Simulation summary

According to PET-MAD-S 1.6 (machine-learned potential), ZrTiSi4 [Amm2] (-0.5% biaxial strain in the (001) plane) has a mean atomic volume of 15.3 Å^3/atom.
According to HSE06@PBE, In2GaAlO6 [Cm] (-3% biaxial strain in the (001) plane, other dimensions held) has a calculated bandgap energy of 3.52 eV.
According to PBEsol, SnGe$_2$N$_4$ [Imma] (-1% isotropic strain within the (001) plane) has an effective mass of electrons of 0.16 m_0.
According to MACE-MPA-0 (machine-learned potential), Pb$_2$SnTiO$_6$ [R3m] has a lowest zone-center optical phonon frequency (negative if imaginary) of -99.09 cm^-1.
According to MACE-MPA-0 (machine-learned potential), InGa$_3$Al$_2$N$_6$ [Cm] (uniaxial [010] strain of +2%, laterally clamped) has a strain-induced change in total energy of 4.407 meV per atom and a uniaxial stress (tension positive) of 5.807 GPa.
According to revPBE, Hf$_3$TiO$_8$ [P-42m] (cell parameters taken from Hf$_3$ZrO$_8$) has a calculated bandgap energy of 3.35 eV.
According to PBE, K2MgFeF6 [C2/m] has a lowest zone-center optical phonon frequency (negative if imaginary) of 86.50 cm^-1.
According to r2SCAN, NaNb4O5F [P4/mmm] has a mean atomic volume of 12.9 Å^3/atom.
According to PBE+D3(BJ), PbZnAsI [Pmm2] has a density of electronic states g(E) within roughly 0.2 eV on either side of the Fermi level of 0.345 states/eV per atom and a ⟨v$_F$⟩ of 3.859 10⁵ m/s.
According to PBEsol, CuBiS$_2$ [P4/mmm] has a density of electronic states g(E) within roughly 0.2 eV on either side of the Fermi level of 0.335 states/eV per atom and a ⟨v$_F$⟩ of 3.254 10⁵ m/s.
According to LDA, SnSiGe$_2$ [P3m1] (remark: doubtful: it includes the strain energy of another functional's geometry) has a formation energy of 0.11 eV atom⁻¹.
According to LDA, InGaPSb [Pmm2] has a mean atomic volume of 26.4 Å^3/atom.
According to GLLB-SC, K$_2$AgAlCl$_6$ [Fm-3m] (-0.8% isotropic strain within the (001) plane) has an effective mass of electrons of 0.35 m_0.
According to HSE06@PBE, GaAlSb$_2$ [Cm] (+3% [010] uniaxial strain) has a calculated smallest direct gap of 0.867 eV.
At the PET-MAD-S 1.6 (machine-learned potential) level, W$_3$VSe$_2$Te$_6$ [Pm] (remark: doubtful: it includes the strain energy of another functional's geometry) shows a formation energy of -0.27 eV atom⁻¹.
At the PET-OMAD-S (machine-learned potential) level, Sn$_4$Ge$_9$Si$_3$ [P3m1] shows a mean atomic volume of 25.0 Å^3/atom.
According to SevenNet-l3i5+D3(BJ) (machine-learned potential), LiAsO$_3$ [R3m] (remark: doubtful: it relaxed to a cell whose proportions differ from the given one's by over 8%; without LO-TO splitting) has a highest Γ-point phonon frequency of 760 cm^-1.
At the CHGNet 0.3.0 (machine-learned potential) level, SiC [P6$_3$/mmc] (P = 10 GPa) shows a mean atomic volume of 8.2 Å^3/atom. When SiC (R3m) at ambient pressure is measured, the volume is 10.36 Å³/atom (diffraction).
According to PBEsol, A15 Nb3Sn [Pm-3n] has a formation energy of -0.22 eV atom⁻¹. In experiments on NbSn0.3333 (alloy, Pm-3n), the formation enthalpy is -21.59 kJ/mol, or -0.1678 eV/atom (298 K, Knudsen effusion mass spectrometry at high temperature).
According to BLYP, CuV$_2$O$_6$ [C2/m] has a formation energy of -2.11 eV atom⁻¹.
According to PET-OMat-S (machine-learned potential), C14 ZrMn2 [P63/mmc] (+1.5% uniaxial strain along [11-20]) has a mean atomic volume of 14.4 Å^3/atom.
At the r2SCAN level, Nb$_2$Mo$_3$ [I4/mmm] shows a calculated bandgap energy of 0.00 eV.
According to AM05, MgCdGa$_4$O$_8$ [F-43m] (-2% [110] uniaxial strain) (remark: doubtful) has a hole effective mass (harmonic mean over directions) of 1.010 m_0.
According to GW (G0W0@PBE), Al$_4$PAs$_3$ [Pmm2] has a calculated bandgap energy of 1.95 eV.